Computed values

| compound | space group | system | expt. | functional | remark | formation energy per atom [eV atom⁻¹] |
|---|---|---|---|---|---|---|
| MgCo$_{4}$Ga$_{3}$ | #166 | - | - | RPA@r2SCAN | - | -0.18 |
| ordered Mo0.5W0.5Ir2In | P4/mmm | - | - | r2SCAN | - | -0.25 |
| NaRbLa$_{2}$O$_{4}$ | #187 | - | - | MACE-MPA-0 (machine-learned potential) | - | -2.75 |
| ScIn$_{2}$AlN$_{4}$ | #139 | - | - | PBEsol | - | -0.65 |
| Pt$_{2}$Zn$_{4}$InSi | #187 | - | - | PBEsol | - | -0.26 |
| CrFe$_{3}$PtNi | #6 | - | - | vdW-DF2 | doubtful: it includes the strain energy of another functional's geometry | 0.15 |
| Y$_{2}$ZnSnO$_{6}$ | #12 | - | - | r2SCAN | - | -2.78 |
| IrPt2PdSi4 | Pm | - | - | LAK | doubtful: it includes the strain energy of another functional's geometry | -0.59 |
| Hg2Mg5S4Se3 | R3m | - | - | HSE06 | doubtful: it includes the strain energy of another functional's geometry | -1.12 |
| UWN$_{4}$ | #123 | - | - | SG4 | - | -0.49 |
| TaNb$_{2}$Si$_{6}$ | #24 | ordered I212121 structure with 67% unlike-atom pairs | - | HSE06 | doubtful: it includes the strain energy of another functional's geometry | -0.60 |
| alpha-Pt$_{2}$Si | - | - | formation enthalpy = -190 kJ/mol, or -0.64 eV/atom (298.15 K, calorimetry) | r2SCAN | - | -0.77 |
| RuCo4NiGa2 | R-3m | - | - | PBEsol | - | -0.06 |
| Ti$_{8}$SiC$_{3}$ | #166 | - | - | PBEsol | - | -0.47 |
| Co$_{3}$Cu$_{8}$ | #12 | - | - | SOGGA | doubtful: it includes the strain energy of another functional's geometry | 0.12 |
| NbAg$_{4}$ | #166 | - | - | PBEsol | - | 0.10 |